Computed values

Measurements on H2NiC2N4 (Pnnm) find a = 6.457, b = 8.768, c = 3.23 Å (293 K, diffraction, on the paper's own axes). We ran r²SCAN on H2NiC2N4 (Pnnm, #58) and found that its lattice parameter along the a axis is 6.503 Å, its lattice parameter b is 8.607 Å and its c-axis lattice parameter is 3.237 Å.
We ran GGA-PBEsol on a Ta substitutional on Ga in Heusler FeCo2Ga (1 of 8 replaced) and found that its energy of substitution is 0.73 eV.
We ran r2SCAN+D3(BJ)-ATM on the (11-20) surface of KPtO6I (P312) (5.2 Å film) and found that its electron affinity is 4.86 eV.
We ran HISS on WRu3Si2 (P4/mmm, #123) and found that its C33 is 560.9 GPa, its C44 is 111.5 GPa and its polycrystalline Poisson's ratio ν (Hill average) is 0.307.